Computed values

HSE06 gives InGaPAs (P3m1, trigonal) a calculated E_gap of 0.7 eV. PET-OMAD-S (machine-learned potential) gives Ti2MoVSi4 (Pmmm, orthorhombic) an E_f of -0.5 eV atom⁻¹. SevenNet-l3i5 (machine-learned potential) gives MgGaCH (P4/mmm, tetragonal) (same cell size and shape as MgAlCH) (remark: without LO-TO splitting) a highest phonon wavenumber at q = 0 (without LO–TO splitting) of 485 cm⁻¹. CHGNet 0.3.0 (machine-learned potential) predicts that WNb2C3 (P-3m1) has an atomic volume of 11 Å^3/atom. When Cs2SiF6 (Fm-3m) at ambient pressure is measured, the volume is 19.52 Å³/atom (diffraction). r2SCAN predicts that Cs2SiF6 (Fm-3m) (at 5 GPa) has an atomic volume of 17 Å^3/atom. PBE gives a sheet of In2SeS an average nearest-neighbour interatomic distance of 2.611 Å, a distance between the outermost atomic planes of 5.274 Å, an a-axis length of 3.988 Å and an average In-site bond length (4 nearest neighbors) of 2.663 Å. LDA predicts that TaW (Cmmm) has a near-Fermi-level density of states (DOS, window half-width ≈ 0.2 eV) of 0.688 states/eV per atom and a mean Fermi velocity ⟨vF⟩ of 6.815 10⁵ m/s. MACE-MPA-0 (machine-learned potential) predicts that Li4GeCO6 (C2) has an atomic volume of 11 Å^3/atom. PBE predicts that ordered InAs0.5Sb0.5 (Pmc21, orthorhombic) has an energy relative to the P3m1 ordering of -10.00 meV atom⁻¹. Experiment gives unstrained Cu2O (Pn-3m) a highest zone-centre phonon of 79 meV (Γ4- (Γ15-) mode). MACE-MPA-0 (machine-learned potential) gives Cu2O (Pn-3m, cubic) (-1.2% (110) biaxial strain) (remark: without LO-TO splitting) a highest phonon wavenumber at q = 0 (without LO–TO splitting) of 602 cm⁻¹. TPSS gives Ru4Pt2NiAl7 (P4mm, tetragonal) (4 GPa) a near-Fermi-level density of states (DOS, window half-width ≈ 0.4 eV) of 0.430 states/eV per atom. PBEsol gives HfSiC2 (P3m1, trigonal) an atomic volume of 13 Å^3/atom. In experiments on SrHfO3 (Pnma), the band gap is 6.1 eV (film, spectroscopic ellipsometry). r2SCAN gives cubic SrHfO3 (Pm-3m, cubic) a calculated smallest valence-to-conduction band gap at the same k-point of 4.675 eV. As measured, unstrained MgTiO3 (geikielite (hexagonal), R-3) has a refractive index of 2.19 (mean index). r2SCAN predicts that MgTiO3 (R-3, rhombohedral) (same cell size and shape as MgSnO3) has a minimum optical phonon frequency ω_min at the Γ point (imaginary modes negative) of 190.6 cm⁻¹, a mean electronic dielectric constant ε∞ of 4.402, a direction-averaged n(0) of 2.098 and a birefringence (ne − no) of -0.298. rev-vdW-DF2 predicts that WNb2ReS8 (Pmm2, orthorhombic) (-1% (001) biaxial strain) has an atomic volume of 18 Å^3/atom. LDA gives La2Y2Sc2O9 (P3m1, trigonal) (same cell size and shape as La2Y2Lu2O9) a CBM effective mass of 1.53 m₀. PBE gives Ga3Al2As3Sb2 (I-4m2, tetragonal) (uniaxial [110] strain of +0.75%) a mean transverse normal strain of -0.225 %. PBEsol gives Hf3ZrSe8 (P-42m) an atomic volume of 23 Å^3/atom. rev-vdW-DF2 gives PHF2 (P212121) (-2.25% biaxial strain in the (001) plane) an atomic volume of 13 Å^3/atom. HSE06@PBE gives HfSiO4 (Ima2, orthorhombic) (uniaxial [100] strain of +0.5%) a calculated smallest valence-to-conduction band gap at the same k-point of 6.141 eV. PBEsol predicts that ordered Zr0.25Hf0.75O2 (Immm, orthorhombic) (same cell size and shape as ZrTi3O8) has a calculated E_gap of 4.0 eV. HSE06@PBE predicts that Pb3Zn3TeS2Se3 (P31m) has a calculated E_gap of 1.4 eV. revPBE predicts that ordered Sn0.5Si0.5C (P63mc, hexagonal) (+3% shear deformation between [1-100] and [0001]) (remark: doubtful) has a CBM effective mass of 0.31 m₀. TPSS gives WNbCN (Pm) a near-Fermi-level density of states (DOS, window half-width ≈ 0.2 eV) of 0.513 states/eV per atom. PBE gives NbPO5 (P4/nmm, tetragonal) (-3% (001) biaxial strain) a strain along the (001) plane normal of 5.194 %. MEAM (force field) gives CoCu (P-6m2, hexagonal) (-0.8% (11-20) biaxial strain) an energy relative to the unstrained structure of 1.337 meV atom⁻¹ and a half-trace of the in-plane stress tensor (compression negative) of -2.305 GPa. PBEsol predicts that eta-Cu2In (P63/mmc) (on the lattice of Ni2In) has an average nearest-neighbour interatomic distance of 2.497 Å and an average Cu-site bond length (first coordination sphere) of 2.704 Å. LAK predicts that IrPt2NiSi2 (R-3m, rhombohedral) has a near-Fermi-level density of states (DOS, window half-width ≈ 0.2 eV) of 0.561 states/eV per atom. When CaFeO2 (P4/mmm) is measured, the volume is 12.69 Å³/atom (diffraction). SCAN gives CaFeO2 (P4/mmm) (remark: doubtful) an atomic volume of 12 Å^3/atom. LDA predicts that TiReSe4 (P-6m2, hexagonal) (remark: doubtful: it includes the strain energy of another functional's geometry) has an E_f of -0.6 eV atom⁻¹. MEAM (force field) gives Fe2Mn (P-3m1, trigonal) (remark: not the ground state) an atomic volume of 12 Å^3/atom. PBEsol gives ordered Ge0.4Si0.6 (Cm, monoclinic) a shortest Si–neighbor distance in the first coordination shell of 2.348 Å and a maximum distance from Si to its first-shell neighbors of 2.416 Å.